First-principles data

Compound; Symmetry; System; Theory; Remark; Result; experimental value
Zr4RuCu; Cmmm; -; DFT-r2SCAN; -; "lattice constant a 4.627 Å; lattice constant b 10.76 Å; lattice constant c 4.622 Å; density 7.640 g/cm³; mean distance to the nearest neighbour 2.832 Å; shortest distance from Zr to its first shell of neighbours 2.829 Å"; -
Cd₂Mg₂STe₃; #8; (001) plane strained biaxially by -2.4%; DFT-r2SCAN; -; "lattice constant a 14.50 Å; lattice constant b 4.359 Å; lattice constant c 7.916 Å; density 4.621 g/cm³; mean distance to the nearest neighbour 2.644 Å; shortest distance from S to its first shell of neighbours 2.516 Å"; -
O₂Te; #43; (001) plane strained biaxially by +3%; DFT-r2SCAN; doubtful: two programs disagree under PBEsol; lattice constant a 8.453 Å; -
Fr2RbK3H6; Cm; -; DFT-r2SCAN; -; "lattice constant a 22.20 Å; lattice constant b 4.230 Å; lattice constant c 7.335 Å; density 3.345 g/cm³; mean distance to the nearest neighbour 2.936 Å; β of the conventional cell 109.3 °"; -
wurtzite-derived Mg₂N₃P; -; uniaxial strain ε = +1% along [001]; DFT-r2SCAN; -; "lattice constant a 9.703 Å; lattice constant b 5.635 Å; lattice constant c 4.755 Å; density 3.107 g/cm³; mean distance to the nearest neighbour 1.779 Å; shortest distance from P to its first shell of neighbours 1.617 Å"; Mg2N3P (Cmc21): a = 9.705 Å (powder X-ray diffraction, on the paper's own axes)
O₅Ta₂; #59; 5 GPa; DFT-HSE06; -; "lattice constant a 3.808 Å; lattice constant b 12.93 Å; lattice constant c 3.831 Å; density 7.778 g/cm³; mean distance to the nearest neighbour 1.916 Å; shortest distance from Ta to its first shell of neighbours 1.886 Å"; O5Ta2 (phase not stated) at ambient pressure: density 8.2 g/cm³ (printed as specific gravity)
AlInO₃; #160; 6 GPa; DFT-r2SCAN; -; "lattice constant a 3.213 Å; lattice constant c 17.78 Å; density 5.947 g/cm³; mean distance to the nearest neighbour 1.918 Å; shortest distance from Al to its first shell of neighbours 1.855 Å; longest distance from Al to its first shell of neighbours 1.870 Å"; -
Br₂INa; #194; -; DFT-r2SCAN; -; "lattice constant a 4.553 Å; lattice constant c 16.58 Å; density 3.454 g/cm³; mean distance to the nearest neighbour 2.791 Å"; -
AsIn₃Sb₂; #119; -; DFT-r2SCAN; -; "lattice constant a 4.534 Å; lattice constant c 19.21 Å; density 5.575 g/cm³; mean distance to the nearest neighbour 2.756 Å"; -
Pb₅S₂Se₃; #71; -; DFT-r2SCAN; -; "lattice constant a 4.306 Å; lattice constant b 6.105 Å; lattice constant c 21.56 Å; density 7.833 g/cm³; mean distance to the nearest neighbour 3.015 Å; mean distance from Pb to its 6 nearest neighbours 3.049 Å"; -
Al₅Mn; #189; -; DFT-r2SCAN; -; "lattice constant a 4.658 Å; lattice constant c 4.486 Å; density 3.741 g/cm³; mean distance to the nearest neighbour 2.619 Å; shortest distance from Mn to its first shell of neighbours 2.683 Å; longest distance from Mn to its first shell of neighbours 2.689 Å"; -
GeK₂SeTe; #11; -; DFT-PBEsol; -; "lattice constant a 8.879 Å; lattice constant b 4.249 Å; lattice constant c 9.493 Å; density 3.382 g/cm³; mean distance to the nearest neighbour 2.824 Å; β of the conventional cell 101.5 °"; -
Ta2N; P-31m; -; DFT-PBEsol; -; "lattice constant a 5.263 Å; lattice constant c 4.913 Å; density 15.89 g/cm³; mean distance to the nearest neighbour 2.137 Å"; "a = 5.255, c = 4.919 Å (trigonal); Ta2N (hexagonal, P63/mmc): density 15600 kg/m³"
CdB2O4; Cccm; -1.6% uniaxial strain along [100]; DFT-r2SCAN; -; "lattice constant a 3.970 Å; lattice constant b 8.083 Å; lattice constant c 8.097 Å; density 5.062 g/cm³; mean distance to the nearest neighbour 1.599 Å; shortest distance from B to its first shell of neighbours 1.455 Å"; -
BaC₂Fe₂; #139; -; DFT-r2SCAN; -; "lattice constant a 3.503 Å; lattice constant c 11.24 Å; density 6.575 g/cm³; mean distance to the nearest neighbour 2.167 Å; shortest distance from Fe to its first shell of neighbours 1.902 Å; longest distance from Fe to its first shell of neighbours 1.902 Å"; -
HfZrNbTe6; P3m1; -; r²SCAN+rVV10; -; "lattice constant a 3.882 Å; lattice constant c 20.31 Å; density 7.068 g/cm³; mean distance to the nearest neighbour 2.862 Å; shortest distance from Zr to its first shell of neighbours 2.885 Å; longest distance from Zr to its first shell of neighbours 2.887 Å"; -